Calculated properties

| Compound | Symmetry | System | Functional | Remark | Result | experiment |
|---|---|---|---|---|---|---|
| K2NiF4-type Ba2SnO4 | - | - | PET-OMat-S (machine-learned potential) | - | volume per atom 17.1 Å³ per atom | volume 16.17 Å³/atom (diffraction) |
| cubic Rh | Fm-3m | - | PBE | - | ν_H 0.254; aggregate compressional wave velocity V_P 6.117 km s⁻¹; polycrystalline transverse sound velocity 3.513 km s⁻¹; Θ_D (elastic) 480.3 K | Poisson's ratio 0.26 (polycrystal, 295 K), longitudinal speed of sound 6190 m/s, transverse speed of sound 3470 m/s, Debye temperature 480 K (0 K) |
| Nb2HfC | P63/mmc | - | PET-MAD-S 1.6 (machine-learned potential) | without LO-TO splitting | highest Γ-point phonon frequency 592 cm^-1 | - |
| cubic HgF2 | - | ε_[111] = -2.4%, uniaxial | LDA | - | calculated direct band gap 0.663 eV | - |